DFT results

| crystal | space group | system | theory | remark | result | expt. |
|---|---|---|---|---|---|---|
| W3B2 | P4/mbm | neutral W vacancy (6-fold site), 30-atom cell | HSE | - | electronic DOS in a window of about ±0.4 eV centered on the Fermi energy 0.331 states/eV per atom | - |
| Pd₄SiP | I4₁/amd | (110) surface plane, 6.0 Å film | r²SCAN | - | surface formation energy 1.0 J/m^2 | - |
| A-La₂O₃ | - | (10-11) surface plane, 8.9 Å film | SevenNet-0 (machine-learned potential) | - | surface formation energy 0.8 J/m^2 | - |
| Cu₂HgSnTe₄ | I-42m | Hg-site Ge (Ge(Hg)), 1 in 4 | GGA-PBEsol | doubtful | substitutional energy 0.8 eV | - |
| Pt₄Cu₃Al | C2/m | (100) surface plane, 9.9 Å film | GGA-PBEsol | - | surface formation energy 2.1 J/m^2 | - |
| La₂Rh₂Pd | P4/mbm | (101) surface plane, 12.0 Å film | EV93 | - | work function φ 2.3 eV | - |
| HgCd₄S₂Se₃ | Cm | - | GGA-PBEsol | - | volume 27 A^3/atom | - |
| hexagonal perovskite Ba₅Ta₄O₁₅ | - | - | optB88-vdW | - | calculated widest gap in the density of states around E_F 3.139 eV; calculated gap between the highest occupied and lowest unoccupied levels 3.139 eV | band gap = 4.5 eV (powder, diffuse reflectance) |
| BaSbAs | P3m1 | (11-20) surface plane, 14.4 Å film | HSE | doubtful: it includes the strain energy of another functional's geometry | surface formation energy 0.2 J/m^2 | - |
| Au8Ga3Sn2 | C2/m | - | HSE | - | calculated VBM–CBM gap 0.0 eV | - |
| NaH₃O₂ | Pbca | neutral H vacancy (V(H)) (site 3 of 3), 48-atom cell, from the pure elements | LDA | doubtful: it includes the strain energy of another functional's geometry | formation energy E_f 3.6 eV | - |
| CuHgInTe₃ | Cm | - | GGA-PBEsol | without LO-TO splitting | top zone-centre optical mode 182 cm^-1 | - |
| Mg₇AuC₁₂ | P1 | middle pair | r²SCAN | - | pair interaction energy E_int (negative values indicate attraction) -0.619 eV | - |
| FrScSe₂ | P6₃/mmc | (11-20) surface plane, 8.0 Å film | GGA-PBEsol | - | ionization potential 4.1 eV | - |
| Pb6Te3SeS2 | Pmmm | - | GGA-PBEsol | doubtful: the cell and its end members may not have kept one structure | enthalpy of mixing ΔH_mix from the Pmmm end members Pb₂TeSe and Pb₂TeS 7.337 meV/atom | - |
| Sr₂YCu₃O₆ | P4/mmm | - | BEEF-vdW | doubtful: it includes the strain energy of another functional's geometry | ΔE_f -2.0 eV/atom | - |
| Zr₄GaSb | P4/mcc | - | r²SCAN | - | unit-cell edge length a 6.772 angstrom; length of lattice vector c 5.644 angstrom | - |
| Sc₂GaSn₃ | - | (001) film, about 8 Å thick (on the ordered crystal's own axes), with Al for the outermost Sn | LDA | - | calculated VBM–CBM gap 0.0 eV | - |
| Ba2ZnSn | P21/m | Sb substituting for Sn, 1 in 8 | r²SCAN | - | substitutional energy -0.9 eV | - |
| SrV₂O₆ | C2/m | - | r²SCAN | - | orientationally averaged effective hole mass (harmonic average) 1.597 m₀; polycrystalline shear modulus in the Voigt-Reuss-Hill approximation 47.54 GPa; isotropic Young's modulus in the Voigt–Reuss–Hill (VRH) scheme 118.8 GPa; S-wave velocity of the polycrystalline material 3.428 km s⁻¹; Debye temperature (elastic) 481.6 K | - |
| Hf₂PdAu₃ | P4mm | Hf-site Ti (Ti(Hf)) (next to 9 Au and 1 Pd), 1 in 8 | r²SCAN | - | unit-cell edge length a 3.508 angstrom; length of lattice vector c 8.649 angstrom; average nearest-neighbor distance at the 10-coordinate dopant site 2.849 angstrom; change in cell volume per atom -1.026 % | - |
| Ag₅ZnSb | P4/mmm | - | r²SCAN | - | elastic stiffness constant C33 99.33 GPa; elastic stiffness constant C44 36.59 GPa; polycrystalline Poisson's ratio ν (Hill average) 0.396 | - |
| Ni₆Zn₂N | Fm-3m | (111) surface plane, 8.3 Å film | r²SCAN+rVV10 | - | work function φ 5.4 eV | - |
| SnGe₁₁Si₂ | Cm | neutral interstitial Si (Siᵢ), 42-atom cell, from the pure elements | r²SCAN | - | formation energy E_f 3.9 eV | - |
| Cs₂TlAs | P2₁/m | (010) surface plane, 7.5 Å film | HSE | - | conduction band minimum below the vacuum level 1.7 eV | - |
| Cs₂Te₃ | Cmc2₁ | (110) surface plane, 20.6 Å film | GGA-PBEsol | - | ionization potential 4.1 eV | - |
| NbMoSn₄ | I4/mcm | Sn-site Bi (Bi(Sn)), 1 in 16 | WC | - | electronic DOS in a window of about ±0.4 eV centered on the Fermi energy 0.599 states/eV per atom | - |
| K₂CdCl₄ | C2/m | (100) surface plane, 11.5 Å film | optB88-vdW | doubtful: it includes the strain energy of another functional's geometry | surface formation energy 0.3 J/m^2 | - |
| Pb₆SnS₇ | R-3 | - | GGA-PBEsol | - | elastic stiffness constant C33 85.96 GPa; elastic stiffness constant C44 51.11 GPa; polycrystalline Poisson's ratio ν (Hill average) 0.269 | - |
| Rb₂P₂MnS₆ | P2₁/c | (010) surface plane, 6.1 Å film | GGA-PBEsol | - | net magnetic moment μ 0.5 μ_B/atom | - |
| Li₂MgRuO₄ | P2/m | neutral Li antisite on the Ru site (Li(Ru)), 32-atom cell, from the pure elements | r²SCAN | - | formation energy E_f -1.0 eV | - |
| Pt₈Sn | I4/mmm | (001) surface plane, 7.9 Å film | mBEEF | - | electronic DOS in a window of about ±0.2 eV centered on the Fermi energy 0.968 states/eV per atom | - |